Calculated properties

With PET-MAD-S 1.6 (machine-learned potential), we obtain for Au<sub>3</sub>K<sub>3</sub>Sb<sub>2</sub> (R-3m) a V/N of 30.6 A^3/atom. Experiment gives Au3K3Sb2 (R-3m) a volume of 29.83 Å³/atom (diffraction).